DFT results

## beryllium hexaaluminate [P21/c, no. 14]
MS2 results
volume: 9 Å3/atom

## LuCd4O10B3 [Cm, no. 8]
GGA-PBEsol results
formation energy per atom: -2.1 eV atom⁻¹

## diamond cubic elemental silicon
OFR2 results
second-order elastic constant C33: 162 GPa
second-order elastic constant C44: 79.2 GPa
second-order elastic constant C66: 79.2 GPa
experiment: C33 = 165.7 GPa (single crystal, literature standard; sample axes, axes 1 and 2 not cube axes), C44 = 79.56 GPa (cubic, single crystal)

## Ga3SmK3B12S12I [P6322, no. 182]
HSEsol results
volume: 21 Å3/atom
experiment: volume = 21.05 Å³/atom (293 K, diffraction)